Simulation summary

Crystal & Space group & measured & Theory & Remark & Formation energy per atom [eV atom⁻¹] \\
\hline
ZrMoSe$_3$Te & P3m1, trigonal & - & MACE-MPA-0 (machine-learned potential) & doubtful: it includes the strain energy of another functional's geometry & -0.76 \\
Mn$_5$Co$_4$Pt & P4/mmm, tetragonal & - & DFT (PBEsol) & - & -0.02 \\
NiAgIn$_2$ & P2/m, monoclinic & - & DFT-LDA & - & -0.06 \\
MnCuAs & Pmm2, orthorhombic & - & MACE-MPA-0 (machine-learned potential) & - & -0.06 \\
AgBS$_2$ & I$\bar{4}$2d, tetragonal & - & MACE-MPA-0 (machine-learned potential) & - & -0.23 \\
Mg$_3$GaN & Pm$\bar{3}$m, cubic & - & RPBE & - & -0.30 \\
K5Sr2P3 & Fmmm & - & DFT (PBE) & - & -0.51 \\
ordered InAs$_{0.5}$Sb$_{0.5}$ & P$\bar{4}$m2, tetragonal & - & DFT (PBE) & - & 0.04 \\
MgSi$_2$ & P$\bar{3}$m1, trigonal & - & DFT (PBE) & - & 0.08 \\
Hf4MnAs & P4/mcc & - & DFT (PBE) & - & -0.42 \\
PbGe & I$\bar{4}$m2, tetragonal & - & DFT (r2SCAN) & - & 0.34 \\
ZrWO$_5$ & Pm, monoclinic & - & DFT (r2SCAN) & doubtful & -2.83 \\
In2AlNP2 & P3m1 & - & DFT (PBE) & doubtful: it includes the strain energy of another functional's geometry & -0.14 \\
L12 PdAu$_3$ & Pm$\bar{3}$m, cubic & PdAu3 (alloy, Fm-3m): formation enthalpy -32 kJ/mol (298 K, direct reaction calorimetry) & SevenNet-l3i5 (machine-learned potential) & - & -0.09 \\
Cs2AuInBr6 & P4/mmm & - & DFT (r2SCAN) & doubtful: it includes the strain energy of another functional's geometry & -1.35 \\
Co6CdP4 & P-6m2 & - & DFT (PBE) & - & -0.48 \\
Eu$_6$Ir$_6$P$_{17}$ & I$\bar{4}$3m, cubic & - & PBE+U & - & -0.71 \\
WTeO$_6$ & P2$_1$/c, monoclinic & - & DFT (r2SCAN) & doubtful: it includes the strain energy of another functional's geometry & -1.64 \\
CdSnSeTe & Pmm2, orthorhombic & - & PBE+D3 & doubtful: it includes the strain energy of another functional's geometry & -0.39 \\
K$_2$TaNbO$_6$ & P4/mmm, tetragonal & - & DFT (r2SCAN) & doubtful: it includes the strain energy of another functional's geometry & -2.82 \\
Co$_3$Ni$_2$Pd & P$\bar{3}$m1, trigonal & - & rev-vdW-DF2 & - & 0.06 \\
NaAsSSe & R3m & - & revPBE+D3(BJ) & doubtful: it includes the strain energy of another functional's geometry & -0.63 \\
Nb6GaPb & Pm-3 & - & MACE-MPA-0 (machine-learned potential) & - & -0.05 \\
GeTe$_2$O$_6$ & P2$_1$/c, monoclinic & - & DFT (r2SCAN) & - & -1.38 \\